crystal & space group & system & functional & atomic volume [Å3/atom] & lab value \\
\hline
K2BaMo2O8 & R-3m & -2% uniaxial strain along [1-100] & GGA-PBEsol & 16.8 & - \\
ordered Hg₀.₆Zn₀.₄Te & I-4m2 & -2.4% uniaxial deformation along [001] & Stillinger-Weber (force field) & 31.2 & - \\
ordered BeS₀.₅Se₀.₅ & P-4m2 & - & r²SCAN & 15.8 & - \\
MoC (molybdenum monocarbide) & Cmcm & - & r2SCAN-L & 11.3 & - \\
AlGaB₂Sb₄ & Amm2 & - & SevenNet-l3i5 (machine-learned potential) & 23.8 & - \\
NiIr₅ & P4/mmm & (110) biaxial strain, ε = +1% & vdW-DF & 14.6 & - \\
TaMoAs2 & Imm2 & -1% biaxial strain in the (100) plane & rSCAN & 16.5 & - \\
4H-silicon carbide & - & (0001) biaxial strain, ε = -3.6% & EDIP (force field) & 9.8 & unstrained SiC (R3m): volume 10.33 Å³/atom (diffraction) \\